Relaxed structures from a DFT study of vanadium (V, which isn't a vacancy) on Ge's site in GeTe (R3m)

They can include metastable forms and reference structures, such as a clean host or a free molecule. Learned potentials proposed many of the starting structures, and made any amorphous part.

A periodic cell (Ge24Te25V, charge +3), relaxed in HSE06:
50
Lattice="0 0 -10.8076 10.4285 6.0209 -3.6025 0 -12.0418 -3.6025" pbc="T T T"
Ge 8.347 -4.845 -14.441
Ge 10.407 -1.196 -14.394
Te 0.002 -9.808 -13.192
Te 8.553 4.933 -13.151
Te 2.132 -6.085 -12.966
Te 4.232 -2.423 -12.983
Te 6.323 1.247 -12.994
Te 6.311 -6.036 -12.93
Te 8.375 -2.421 -12.924
Ge 6.109 -3.564 -10.919
Ge 6.262 3.611 -10.88
Ge 4.132 -7.238 -10.775
Ge 2.01 -3.67 -10.839
Ge 10.354 -3.612 -10.842
Ge 4.104 0.006 -10.835
Ge 8.305 0.032 -10.833
Ge 10.41 3.624 -10.839
Te 1.935 -1.12 -9.592
Te 6.228 -1.138 -9.363
Te 4.209 2.428 -9.404
Te 2.09 -8.447 -9.29
Te 0.023 -4.833 -9.324
Te 4.176 -4.785 -9.348
Te 8.36 2.458 -9.328
Te 10.421 6.012 -9.293
Te 8.426 -4.837 -9.244
Ge 6.277 -6.016 -7.258
Ge 10.4 1.052 -7.311
Ge 2.101 -6.016 -7.244
Ge 8.255 -2.453 -7.238
Ge 4.17 -2.437 -7.192
Ge 2.036 1.171 -7.166
Ge 6.228 1.171 -7.173
Ge 8.349 4.816 -7.193
Te 0.022 -7.171 -5.778
Te 4.245 -7.195 -5.789
Te 2.095 -3.584 -5.719
Te 6.256 -3.589 -5.721
Te 4.161 0.006 -5.689
Te 8.373 -0.018 -5.746
Te 6.266 3.614 -5.658
V 0.075 -11.996 -4.033
Ge 8.36 2.416 -3.655
Ge 4.308 2.483 -3.728
Ge 2.06 -8.494 -3.632
Ge 4.184 -4.872 -3.628
Ge 2.051 -1.275 -3.641
Ge 6.272 -1.2 -3.64
Te 1.99 1.145 -2.114
Te 0.029 -2.333 -2.041

A periodic cell (Ge24Te25V, charge +3, net moment 2 μB), relaxed in HSE06:
50
Lattice="0 0 -10.8076 10.4285 6.0209 -3.6025 0 -12.0418 -3.6025" pbc="T T T"
Ge 10.405 -1.18 -14.475
Ge 8.333 -4.851 -14.437
Te 0.02 -9.692 -13.059
Te 4.214 -2.421 -12.951
Te 8.382 -2.393 -12.983
Te 6.304 1.234 -12.981
Te 8.441 4.867 -13.015
Te 2.121 -6.043 -12.929
Te 6.296 -6.032 -12.927
Ge 4.162 -7.244 -10.861
Ge 6.156 -3.594 -10.885
Ge 8.328 -7.231 -10.812
Ge 2.062 -3.614 -10.839
Ge 10.399 -3.638 -10.829
Ge 4.133 -0.03 -10.807
Ge 8.289 -0.009 -10.813
Ge 6.2 3.579 -10.818
Ge 10.4 3.616 -10.842
Te 2.048 -1.164 -9.461
Te 2.11 -8.439 -9.408
Te 0.042 -4.79 -9.363
Te 4.192 -4.806 -9.392
Te 8.415 -4.809 -9.308
Te 6.259 -1.165 -9.333
Te 4.174 2.406 -9.342
Te 8.358 2.445 -9.332
V 10.424 -6.021 -7.484
Ge 4.194 -2.447 -7.261
Ge 10.393 1.125 -7.256
Ge 2.032 1.164 -7.256
Ge 6.238 1.203 -7.261
Ge 2.051 -6.03 -7.224
Ge 6.296 -6.044 -7.225
Ge 8.335 -2.432 -7.232
Te 0.018 -7.191 -5.752
Te 4.227 -7.204 -5.78
Te 2.128 -3.597 -5.78
Te 6.311 -3.598 -5.751
Te 4.186 0.016 -5.803
Te 8.362 0.008 -5.777
Te 0.028 0.004 -5.726
Te 6.282 3.626 -5.744
Ge 4.173 2.406 -3.68
Ge 2.04 -8.451 -3.6
Ge 4.135 -4.865 -3.604
Ge 2.041 -1.221 -3.632
Ge 6.239 -1.238 -3.62
Ge 8.339 2.44 -3.623
Te 0.043 -2.357 -2.108
Te 2.044 1.175 -2.132

A periodic cell (Ge24Te25V, charge -3, net moment 4 μB), relaxed in HSE06:
50
Lattice="0 0 -10.8076 10.4285 6.0209 -3.6025 0 -12.0418 -3.6025" pbc="T T T"
Te 10.393 -3.689 -16.559
Ge 8.426 -4.76 -14.568
Te 8.374 4.832 -13.004
Te 2.016 -6.071 -12.87
Te 6.199 -6.053 -12.894
Te 8.275 -2.458 -12.876
Te 4.138 -2.445 -12.878
Te 6.228 1.171 -12.895
Te 10.378 1.159 -12.883
Ge 6.253 -3.531 -10.951
Ge 8.393 0.043 -10.955
Ge 0.033 -7.162 -10.945
Ge 4.216 -7.196 -10.912
Ge 2.169 -3.542 -10.906
Ge 4.236 -0.021 -10.916
Ge 6.24 3.599 -10.82
Te 2.002 -1.2 -9.351
Te 2.04 -8.467 -9.275
Te 8.323 -4.877 -9.263
Te 4.116 -4.833 -9.266
Te 6.181 -1.242 -9.266
Te 10.383 -1.218 -9.274
Te 4.134 2.385 -9.303
Te 8.286 2.37 -9.288
Te 10.39 5.996 -9.298
Ge 0.093 -2.374 -7.36
Ge 8.467 4.884 -7.354
Ge 0.043 -9.632 -7.279
Ge 2.156 -5.964 -7.309
Ge 6.284 -5.994 -7.29
Ge 4.245 -2.421 -7.343
Ge 8.447 -2.38 -7.306
Ge 2.141 1.232 -7.272
Ge 6.309 1.222 -7.309
Te 4.127 -7.239 -5.691
Te 2.011 -3.649 -5.672
Te 6.195 -3.639 -5.677
Te 4.119 -0.026 -5.673
Te 8.306 -0.046 -5.665
Te 6.203 3.578 -5.666
Te 10.367 3.621 -5.662
Ge 4.238 -4.803 -3.752
Ge 4.3 2.476 -3.821
V 10.404 6.002 -3.839
Ge 2.105 -8.369 -3.711
Ge 0.072 -4.866 -3.748
Ge 2.112 -1.173 -3.676
Ge 6.347 -1.178 -3.707
Ge 8.384 2.41 -3.688
Te 1.933 1.114 -2.024

A periodic cell (Ge24Te25V, charge +2, net moment 3 μB), relaxed in HSE06:
50
Lattice="0 0 -10.8076 10.4285 6.0209 -3.6025 0 -12.0418 -3.6025" pbc="T T T"
Ge 8.326 -4.861 -14.431
Ge 10.403 -1.183 -14.445
Te 0.02 -9.71 -13.072
Te 2.124 -6.053 -12.952
Te 4.216 -2.425 -12.962
Te 8.376 -2.413 -12.968
Te 6.296 1.218 -12.981
Te 8.448 4.873 -13.03
Te 6.288 -6.04 -12.943
Ge 6.167 -3.579 -10.874
Ge 4.157 -7.234 -10.828
Ge 2.058 -3.609 -10.84
Ge 10.41 -3.623 -10.844
Ge 4.127 -0.017 -10.828
Ge 8.295 -0.004 -10.837
Ge 6.213 3.587 -10.84
Ge 10.387 3.617 -10.831
Te 2.033 -1.155 -9.473
Te 2.105 -8.44 -9.361
Te 0.036 -4.797 -9.353
Te 4.184 -4.797 -9.374
Te 6.251 -1.157 -9.353
Te 4.172 2.403 -9.355
Te 8.409 -4.814 -9.32
Te 8.345 2.442 -9.344
Ge 10.412 1.111 -7.264
Ge 2.064 -6.015 -7.233
Ge 6.281 -6.046 -7.22
Ge 4.187 -2.446 -7.236
Ge 8.338 -2.439 -7.235
Ge 2.042 1.175 -7.226
Ge 6.245 1.19 -7.226
Ge 8.347 4.818 -7.225
Te 0.014 -7.183 -5.758
Te 4.206 -7.202 -5.778
Te 2.105 -3.586 -5.764
Te 4.179 0.015 -5.757
Te 8.37 -0.004 -5.767
Te 6.3 -3.6 -5.746
Te 0.012 0.002 -5.713
Te 6.279 3.621 -5.728
Ge 4.208 2.427 -3.695
Ge 2.051 -8.464 -3.621
Ge 4.145 -4.864 -3.631
Ge 2.066 -1.219 -3.64
Ge 6.254 -1.232 -3.63
Ge 8.335 2.432 -3.617
Te 0.036 -2.359 -2.118
Te 2.039 1.174 -2.144
V 0.006 -0.001 -0.291

A periodic cell (Ge24Te25V, charge +1, net moment 2 μB), relaxed in DD-RSH-CAM:
50
Lattice="0 0 -10.8076 10.4285 6.0209 -3.6025 0 -12.0418 -3.6025" pbc="T T T"
Ge 8.315 -4.852 -14.465
Ge 10.396 -1.182 -14.464
Te 0.032 -9.666 -13.016
Te 6.288 1.232 -12.954
Te 8.427 4.862 -12.982
Te 2.12 -6.03 -12.936
Te 6.278 -6.018 -12.916
Te 4.197 -2.402 -12.939
Te 8.359 -2.396 -12.939
Ge 4.153 -7.261 -10.868
Ge 6.184 -3.6 -10.896
Ge 10.395 -3.639 -10.881
Ge 8.311 -0.014 -10.859
Ge 6.248 3.605 -10.86
Ge 10.388 3.602 -10.862
Ge 2.072 -3.604 -10.849
Ge 4.146 -0.034 -10.848
Te 2.078 -1.166 -9.414
Te 2.103 -8.428 -9.341
Te 0.037 -4.798 -9.327
Te 4.194 -4.811 -9.35
Te 8.396 -4.815 -9.321
Te 6.268 -1.175 -9.333
Te 4.198 2.419 -9.336
Te 8.358 2.419 -9.314
Ge 2.07 -6.036 -7.252
Ge 4.177 -2.451 -7.259
Ge 10.405 1.129 -7.292
Ge 2.059 1.184 -7.268
Ge 6.22 1.2 -7.266
Ge 8.336 4.81 -7.272
Ge 6.261 -6.048 -7.238
Ge 8.346 -2.428 -7.247
Te 0.023 -7.211 -5.734
Te 4.213 -7.216 -5.75
Te 2.109 -3.612 -5.734
Te 6.295 -3.596 -5.725
Te 0.018 0.008 -5.726
Te 4.186 0.009 -5.737
Te 8.361 0.013 -5.747
Te 6.283 3.622 -5.714
Ge 4.149 -4.844 -3.655
Ge 2.048 -1.223 -3.677
Ge 4.178 2.41 -3.706
Ge 2.049 -8.44 -3.641
Ge 6.24 -1.216 -3.649
Ge 8.326 2.42 -3.635
Te 0.03 -2.37 -2.119
Te 2.044 1.178 -2.133
V 0.007 -0.002 -0.263

A periodic cell (Ge24Te25V, net moment 3 μB), relaxed in DD-RSH-CAM:
50
Lattice="0 0 -10.8076 10.4285 6.0209 -3.6025 0 -12.0418 -3.6025" pbc="T T T"
Ge 8.318 -4.861 -14.472
Ge 10.396 -1.179 -14.463
Te 0.037 -9.669 -13.029
Te 8.417 4.854 -12.985
Te 2.115 -6.032 -12.944
Te 6.26 -6.024 -12.935
Te 4.192 -2.405 -12.93
Te 8.36 -2.409 -12.942
Te 6.284 1.215 -12.947
Ge 4.155 -7.267 -10.857
Ge 6.193 -3.59 -10.873
Ge 10.411 -3.626 -10.877
Ge 4.16 -0.025 -10.856
Ge 8.321 -0.008 -10.874
Ge 6.245 3.6 -10.853
Ge 10.379 3.609 -10.87
Ge 2.08 -3.598 -10.844
Te 2.073 -1.159 -9.428
Te 2.101 -8.43 -9.32
Te 0.022 -4.811 -9.332
Te 4.186 -4.804 -9.326
Te 8.391 -4.826 -9.332
Te 6.268 -1.181 -9.342
Te 4.197 2.422 -9.32
Te 8.347 2.41 -9.329
Ge 4.179 -2.457 -7.26
Ge 10.422 1.133 -7.269
Ge 2.077 1.198 -7.263
Ge 6.219 1.207 -7.256
Ge 8.339 4.811 -7.289
Ge 2.073 -6.024 -7.248
Ge 6.257 -6.046 -7.235
Ge 8.36 -2.43 -7.244
Te 0.016 -7.213 -5.727
Te 4.197 -7.215 -5.743
Te 2.094 -3.6 -5.739
Te 6.279 -3.602 -5.73
Te 0.015 0.003 -5.732
Te 4.18 0.009 -5.723
Te 8.369 -0.003 -5.724
Te 6.272 3.619 -5.719
Ge 2.059 -8.434 -3.653
Ge 4.153 -4.834 -3.672
Ge 2.07 -1.217 -3.677
Ge 4.194 2.417 -3.713
Ge 6.25 -1.219 -3.647
Ge 8.323 2.413 -3.634
Te 0.02 -2.364 -2.127
Te 2.046 1.176 -2.134
V 0.001 0 -0.267

A periodic cell (Ge24Te25V, charge +3), relaxed in DD-RSH-CAM:
50
Lattice="0 0 -10.8076 10.4285 6.0209 -3.6025 0 -12.0418 -3.6025" pbc="T T T"
Ge 8.344 -4.837 -14.426
Ge 10.406 -1.156 -14.446
Te 0.034 -9.759 -13.117
Te 8.535 4.925 -13.059
Te 6.309 1.244 -12.968
Te 2.096 -6.057 -12.921
Te 6.294 -6.024 -12.915
Te 4.21 -2.43 -12.915
Te 8.368 -2.389 -12.927
Ge 4.139 -7.243 -10.872
Ge 2.071 -3.589 -10.886
Ge 6.154 -3.591 -10.903
Ge 4.146 -0.011 -10.861
Ge 10.394 -3.65 -10.823
Ge 8.268 -0.03 -10.826
Ge 6.205 3.58 -10.812
Ge 10.414 3.615 -10.822
Te 1.994 -1.117 -9.515
Te 2.091 -8.435 -9.358
Te 4.188 -4.803 -9.373
Te 8.415 -4.857 -9.255
Te 0.055 -4.776 -9.345
Te 6.233 -1.182 -9.32
Te 4.192 2.415 -9.326
Te 8.36 2.435 -9.312
Ge 6.288 -6.021 -7.267
Ge 8.36 -2.437 -7.282
Ge 10.398 1.105 -7.295
Ge 2.049 1.18 -7.288
Ge 6.229 1.179 -7.269
Ge 8.325 4.804 -7.258
Ge 2.047 -6.041 -7.235
Ge 4.205 -2.458 -7.24
Te 4.232 -7.205 -5.764
Te 4.174 0.001 -5.755
Te 8.366 0.002 -5.766
Te 0.004 -7.186 -5.711
Te 2.118 -3.608 -5.72
Te 6.324 -3.592 -5.74
Te 0.033 0.014 -5.7
Te 6.267 3.614 -5.739
Ge 2.069 -8.45 -3.655
Ge 4.198 2.42 -3.717
Ge 8.362 2.43 -3.666
Ge 4.112 -4.874 -3.621
Ge 2.037 -1.218 -3.623
Ge 6.225 -1.232 -3.631
Te 0.004 -2.334 -2.057
Te 2.021 1.164 -2.065
V 0.012 0.004 -0.338

A periodic cell (Ge24Te25V, charge +3, net moment 2 μB), relaxed in DD-RSH-CAM:
50
Lattice="0 0 -10.8076 10.4285 6.0209 -3.6025 0 -12.0418 -3.6025" pbc="T T T"
Ge 10.405 -1.167 -14.466
Ge 8.323 -4.854 -14.441
Te 0.013 -9.662 -13.01
Te 8.379 -2.389 -12.959
Te 6.299 1.228 -12.972
Te 8.428 4.863 -12.972
Te 2.132 -6.046 -12.928
Te 6.291 -6.034 -12.915
Te 4.209 -2.419 -12.945
Ge 4.161 -7.237 -10.865
Ge 2.064 -3.604 -10.854
Ge 6.161 -3.595 -10.899
Ge 10.384 -3.636 -10.862
Ge 4.115 -0.039 -10.829
Ge 8.281 -0.017 -10.843
Ge 6.212 3.583 -10.846
Ge 10.39 3.608 -10.839
Te 2.119 -8.428 -9.372
Te 4.202 -4.809 -9.369
Te 2.07 -1.186 -9.409
Te 0.046 -4.772 -9.339
Te 8.39 -4.796 -9.325
Te 6.261 -1.157 -9.328
Te 4.174 2.406 -9.342
Te 8.352 2.439 -9.314
Ge 4.196 -2.453 -7.26
Ge 10.399 1.11 -7.292
Ge 2.043 1.175 -7.258
Ge 6.245 1.195 -7.262
Ge 8.331 4.807 -7.251
Ge 2.049 -6.036 -7.241
Ge 6.292 -6.049 -7.239
Ge 8.343 -2.438 -7.25
Te 4.216 -7.205 -5.767
Te 2.124 -3.597 -5.754
Te 4.193 0.021 -5.768
Te 8.368 0.017 -5.765
Te 0.012 -7.192 -5.742
Te 6.322 -3.601 -5.735
Te 0.027 0.011 -5.709
Te 6.291 3.628 -5.724
Ge 2.044 -1.233 -3.659
Ge 4.182 2.412 -3.714
Ge 2.029 -8.464 -3.622
Ge 4.13 -4.867 -3.637
Ge 6.23 -1.233 -3.637
Ge 8.338 2.447 -3.637
Te 0.044 -2.383 -2.121
Te 2.054 1.183 -2.149
V 0.009 0.002 -0.273

A periodic cell (Ge24Te25V, charge -3, net moment 4 μB), relaxed in DD-RSH-CAM:
50
Lattice="0 0 -10.8076 10.4285 6.0209 -3.6025 0 -12.0418 -3.6025" pbc="T T T"
Te 10.4 -3.671 -16.534
Ge 8.416 -4.772 -14.579
Te 8.358 4.822 -12.968
Te 2.03 -6.062 -12.858
Te 6.207 -6.051 -12.874
Te 8.29 -2.452 -12.862
Te 4.146 -2.443 -12.86
Te 6.231 1.171 -12.874
Te 10.386 1.166 -12.865
Ge 0.029 -7.148 -10.952
Ge 6.243 -3.539 -10.965
Ge 8.383 0.04 -10.976
Ge 4.206 -7.206 -10.935
Ge 2.153 -3.549 -10.929
Ge 4.232 -0.017 -10.945
Ge 6.236 3.596 -10.84
Te 2.045 -8.462 -9.253
Te 4.122 -4.829 -9.252
Te 2.021 -1.202 -9.329
Te 6.196 -1.234 -9.257
Te 10.39 -1.212 -9.259
Te 4.137 2.386 -9.278
Te 8.294 2.376 -9.27
Te 10.398 6 -9.274
Te 8.311 -4.867 -9.245
Ge 0.082 -2.376 -7.373
Ge 4.253 -2.432 -7.352
Ge 8.455 4.876 -7.381
Ge 0.034 -9.631 -7.299
Ge 2.146 -5.973 -7.32
Ge 6.278 -5.993 -7.315
Ge 8.435 -2.391 -7.33
Ge 2.139 1.231 -7.296
Ge 6.297 1.22 -7.332
Te 4.131 -7.236 -5.669
Te 2.023 -3.64 -5.657
Te 6.206 -3.633 -5.66
Te 4.124 -0.023 -5.652
Te 6.215 3.587 -5.653
Te 8.313 -0.042 -5.649
Te 10.372 3.606 -5.643
Ge 4.287 2.47 -3.852
Ge 0.06 -4.871 -3.76
Ge 4.231 -4.808 -3.773
V 10.404 6.005 -3.831
Ge 2.108 -8.374 -3.74
Ge 2.108 -1.183 -3.695
Ge 6.334 -1.181 -3.717
Ge 8.38 2.403 -3.715
Te 1.957 1.127 -2.014

A periodic cell (Ge24Te25V, charge +2, net moment 1 μB), relaxed in DD-RSH-CAM:
50
Lattice="0 0 -10.8076 10.4285 6.0209 -3.6025 0 -12.0418 -3.6025" pbc="T T T"
Ge 6.217 -8.451 -14.466
Ge 10.398 -1.182 -14.462
Ge 8.314 -4.859 -14.448
Te 0.018 -9.675 -13.012
Te 4.209 -2.422 -12.953
Te 8.373 -2.414 -12.954
Te 6.291 1.213 -12.966
Te 8.426 4.858 -12.979
Te 2.129 -6.051 -12.938
Te 6.281 -6.041 -12.929
Ge 6.176 -3.576 -10.889
Ge 10.407 -3.617 -10.873
Ge 8.297 -0.001 -10.86
Ge 4.159 -7.234 -10.841
Ge 2.062 -3.603 -10.849
Ge 4.12 -0.027 -10.842
Ge 10.384 3.61 -10.848
Te 4.196 -4.803 -9.357
Te 2.065 -1.178 -9.414
Te 2.107 -8.433 -9.342
Te 0.038 -4.795 -9.335
Te 8.391 -4.802 -9.333
Te 6.259 -1.152 -9.341
Te 4.17 2.402 -9.346
Te 8.342 2.439 -9.331
Ge 2.066 -6.018 -7.254
Ge 4.188 -2.449 -7.255
Ge 10.418 1.116 -7.279
Ge 8.347 4.819 -7.256
Ge 6.28 -6.049 -7.234
Ge 8.347 -2.439 -7.243
Ge 2.051 1.179 -7.236
Ge 6.248 1.19 -7.239
Te 0.015 -7.188 -5.752
Te 4.202 -7.202 -5.765
Te 2.106 -3.586 -5.751
Te 6.305 -3.6 -5.73
Te 0.012 0.003 -5.709
Te 4.186 0.014 -5.739
Te 8.37 0.008 -5.748
Te 6.285 3.623 -5.713
Ge 4.143 -4.863 -3.653
Ge 2.068 -1.224 -3.667
Ge 6.246 -1.231 -3.65
Ge 4.207 2.426 -3.719
Ge 2.038 -8.465 -3.634
Ge 8.331 2.429 -3.632
Te 0.036 -2.38 -2.128
Te 2.045 1.178 -2.145
V 0.007 -0.002 -0.271
